Simulation summary

| crystal | space group | system | method | remark | result | experimental value |
|---|---|---|---|---|---|---|
| FeCrB7C | Pm | - | GGA-PBEsol | - | average distance from the Fe site to its 12 nearest neighbors 2.125 Å | - |
| Lu | P63/mmc | - | r2SCAN+rVV10 | - | DOS within ~0.2 eV of EF 1.612 states/eV per atom; mean magnitude of the group velocity on the Fermi surface 3.178 10⁵ m/s | - |
| orthorhombic FeNbO4 | No. 65 | - | GGA-PBEsol | not the ground state | mean atomic volume 11 Å³ per atom | FeNbO4 (P2/c): volume 10.82 Å³/atom (diffraction) |
| tetragonal VSi5C6 | No. 115 | P = 10 GPa | PW91 | - | DOS within ~0.4 eV of EF 0.187 states/eV per atom | - |
| Ti2CoCu | P4mm | - | GGA-PBEsol | - | mean atomic volume 13 Å³ per atom | - |
| tetragonal BaTiO3 | P4mm | - | GGA-PBEsol | - | calculated energy gap 1.8 eV | band gap 3.4 eV |
| WTe2 | - | 2D slab, biaxial strain ε∥ = +0.75% | r²SCAN | doubtful | electron work function 4.7 eV | - |
| tetragonal YScN2 | No. 123 | - | PET-MAD-S 1.6 (machine-learned potential) | - | mean atomic volume 13 Å³ per atom | - |
| BiSbSeTe2 | - | 2D slab | PBE+D4 | - | mean 2D Young's modulus 57.67 N/m | - |
| tetragonal BiAlO3 | No. 140 | - | PBE0@PBE | - | calculated energy gap 3.3 eV | - |
| orthorhombic InAu3O2 | No. 51 | +1.5% strain applied along the [001] axis | PET-OMat-S (machine-learned potential) | - | mean atomic volume 20 Å³ per atom | - |
| Pb3Ge2Si | P3m1 | at 1.5 GPa | LAK | - | calculated energy gap 0.0 eV | - |